DFT results

ordered In0.5Al0.5P0.5As0.5 in Pmm2
functional: r2SCAN+D3(BJ)
computed smallest direct gap: 1.381 eV

ZrPtS4 in P2/m, -4.5% (100) biaxial strain
functional: LAK
computed smallest direct gap: 1.023 eV

Sc2GaAlO6 in Cm, -2% uniaxial strain along [010]
functional: HSE06
computed smallest direct gap: 4.653 eV

ordered CdS0.8Se0.2 in Cm, +1% (010) biaxial strain
functional: AM05
computed smallest direct gap: 0.967 eV

TaNbO5 in Pm
functional: LAK
computed smallest direct gap: 3.211 eV

Al3Ga3As4Sb2 in Cm
functional: RPBE+D3
computed smallest direct gap: 0.581 eV

SnSi2Ge3 in Imm2, +1.2% (001) biaxial strain
functional: HSE06
computed smallest direct gap: 1.298 eV

4H-ZnS, +2.4% (0001) biaxial strain
functional: PBEsol
computed smallest direct gap: 1.905 eV
experiment: unstrained ZnS (4H, P63mc): band gap 3.85 eV

CuGaSeTe in I212121
functional: HSE06+D3(BJ)-ATM
computed smallest direct gap: 1.265 eV
experiment: CuGaSeTe (I-42d): band gap 1.4 eV (film, optical transmittance and reflectance)

RbO4Cl in F-43m, +2.4% (001) biaxial strain
functional: PBE0@PBE
computed smallest direct gap: 7.708 eV

rock-salt CsF in Fm-3m, (001) plane strained biaxially by +3%, remaining dimensions unchanged
functional: HSE06@PBE
computed smallest direct gap: 7.643 eV

Li2PbGeS4 in I-4, at the lattice parameters of Li2PbGeSe4
functional: PBE+D3(BJ)
computed smallest direct gap: 1.734 eV

KTaS3 in R3c
functional: PBE
computed smallest direct gap: 0.764 eV

Cu3TeS3Cl in R3m, -0.8% biaxial strain in the (10-10) plane
functional: r2SCAN0
computed smallest direct gap: 2.715 eV

Li6SbBi in R-3m
functional: HSE06@PBE
computed smallest direct gap: 1.686 eV

KSc2AgSe4 in P2/m
functional: PBEsol
computed smallest direct gap: 0.905 eV

beta-NaS
functional: GW (G0W0@PBE)
computed smallest direct gap: 2.872 eV

GeTe, 2D sheet
functional: PBE
computed smallest direct gap: 0.917 eV

CO2 in P6222, at 6 GPa
functional: PBE
remark: doubtful
computed smallest direct gap: 6.459 eV

MgZnO2 in Cm
functional: HSE06@PBE
computed smallest direct gap: 3.636 eV
experiment: MgZnO2 (alloy, P63mc): band gap 4.5 eV (film)

ScInN2 in P4/mmm, +0.5% uniaxial strain along [001]
functional: HSEsol
computed smallest direct gap: 2.176 eV

InSbS3 in Cm, at 0.5 GPa
functional: HSE06
computed smallest direct gap: 2.098 eV

ZnSc2O4 in Fd-3m
functional: PBE
computed smallest direct gap: 3.156 eV

3C-SiC
functional: GLLB-SC
computed smallest direct gap: 5.607 eV
experiment: smallest direct gap 6.0 eV (3C, 298 K)

2H-AlP, at the lattice parameters of GaP
functional: PBE0
computed smallest direct gap: 4.040 eV
experiment: unstrained AlP (zincblende, F-43m): smallest direct gap 3.62 eV (300 K, excitonic gap, photoluminescence)

Li3N in P6/mmm
functional: PBE
computed smallest direct gap: 1.317 eV

MgGeN2 in R-3m, uniaxial strain ∥ [0001]: +1.6%, transverse dimensions constant
functional: PBE+D2
computed smallest direct gap: 2.573 eV
experiment: MgGeN2 (Pna21): band gap 4.28 eV (film, optical transmittance)

AlB3N4 in Imm2
functional: r2SCAN+D4
computed smallest direct gap: 3.502 eV

C in Fd-3m
functional: LDA (VWN)
computed smallest direct gap: 5.544 eV
experiment: smallest direct gap 7.3 eV (diamond, Γ25'v to Γ15c)

MgH4O2Cl2 in C2/m, under +3.38% shear between [001] and [010]
functional: HSE06
computed smallest direct gap: 6.905 eV

TiSiC2 in P3m1
functional: GW (G0W0@PBE)
computed smallest direct gap: 1.752 eV

SnZnPCl, 2D sheet
functional: HSE03
computed smallest direct gap: 0.859 eV